First-principles data

Crystal  Space group  System  Method  Remark  Result  lab value
Na2Li2NpO5  Cm  (010) surface, 6.7 Å film  HSE12s  -  calculated band gap 3.88 eV  -
AgZn2GaO4  I-42m  Ca dopant on an Ag site (CaAg), 1 in 4  HSE  -  calculated largest energy gap near the Fermi level 1.395 eV; calculated highest occupied to lowest unoccupied eigenvalue gap 0.000 eV  -
Zr5Ga4  P6_3/mcm  Hf dopant on a Zr site (HfZr) (14-fold site), 1 in 20  HSE  -  substitution energy E_sub 0.20 eV  -
FeN2 (iron dinitride)  Pnnm  (010) surface plane, 9.1 Å film  TM  -  DOS within ~0.2 eV of E_F 0.557 states/eV per atom; near-E_F spin polarization -14.51 %; maximum local spin moment 1.349 μB  -
Y2C (diyttrium carbide)  -  (11-20)-cut slab, about 7 Å thick  r2SCAN+SOC  -  DOS within ~0.2 eV of E_F 0.754 states/eV per atom  -
KTi3O6  P2_1/m  -  GGA-PBEsol  -  polycrystalline longitudinal sound velocity 6.659 km s⁻¹; isotropic aggregate V_S 3.654 km s⁻¹; θ_D^el 532.1 K  -
ordered Cd0.2Zn0.8S0.6Se0.4  I-4m2  (100) surface plane, 3.9 Å film  vdW-DF-C09  -  electron affinity (EA) 3.02 eV  -
AuCu5Sn6  P-31m  (11-20) surface, 7.2 Å film  BLYP  doubtful: it includes the strain energy of another functional's geometry  E_surf 0.64 J m-2  -
Cu4MnSe4  I-42m  (001) surface plane, 22.2 Å film  r²SCAN  -  net magnetic moment μ 0.35 Bohr magnetons per atom  -
Pb2HgS2I2  C2/m  (010) surface plane, 6.6 Å film  HSE  -  mean NN distance 2.680 Å; extent of the slab's atomic coordinates along the surface normal 4.978 Å; shortest interatomic distance d_min 2.325 Å  -
ordered In0.125Ga0.625Al0.25P0.25As0.75  Fmm2  -  GGA-PBEsol  -  electron effective mass m* 0.06 m₀  -
t-zirconia  -  Ag dopant on a Zr site (AgZr), 1 in 8  GW (G0W0 from r2SCAN)  -  calculated largest energy gap near the Fermi level 2.906 eV; calculated highest occupied to lowest unoccupied eigenvalue gap 1.351 eV  undoped ZrO2 (tetragonal, P42/nmc): band gap = 5.8 eV
UNi3Pt2  Imm2  -  rVV10  -  DOS within ~0.4 eV of E_F 1.654 states/eV per atom; excess enthalpy over a mechanical mixture of F-43m UPt5 and F-43m UNi5 12.73 meV per atom  -
ordered BaCuP0.5Sb0.5  Amm2  -  AM05  -  calculated band gap 0.00 eV  -
Ba4PBr5  Immm  -  optB88-vdW  doubtful: it includes the strain energy of another functional's geometry  E_f -2.43 eV/atom  -
RbCO2  Pbam  (010) surface plane, 5.6 Å film  GGA-PBEsol  -  calculated band gap 0.00 eV  -
palmierite-type strontium orthovanadate  -  S dopant on an O site (S_O) (5-fold site), 1 in 32  HSE  -  calculated largest energy gap near the Fermi level 4.491 eV; calculated highest occupied to lowest unoccupied eigenvalue gap 4.491 eV  undoped Sr3V2O8 (R-3m): band gap = 3.75 eV (powder, UV-vis diffuse reflectance)
Mg3SSe2  Immm  (010) surface plane, 10.7 Å film  HSE  -  mean NN distance 2.615 Å; extent of the slab's atomic coordinates along the surface normal 8.358 Å; shortest interatomic distance d_min 2.516 Å  -
Ga2AlNAs2  Cm  -  GGA-PBEsol  without LO-TO splitting  maximum zone-center phonon frequency (no LO-TO splitting) 657 1/cm  -
Rh3CoAl4  P4/mmm  -  r²SCAN  -  mean atomic volume 12.8 Å³/atom  -
Y6MnAs2  P-62m  -  PBEsol+DMFT  -  max. long-lived d moment (PM state) 1.606 μB; instantaneous d-shell moment (maximum over sites) 2.724 μB; quasi-particle mass in units of the bare band mass 1.331  -
CrNi2  I4/mmm  -  HSE12  -  DOS within ~0.4 eV of E_F 0.609 states/eV per atom  -
MnBiS2Br  C2/m  Cd dopant on a Mn site (CdMn) (next to 4 Br and 2 S), 1 in 6  DFT-LDA  not the ground state  net μ_spin per cell 25 μB; maximum local spin moment 4.266 μB  -
KLi2Sb  Pmmn  -  GGA-PBEsol  -  calculated band gap 0.92 eV  -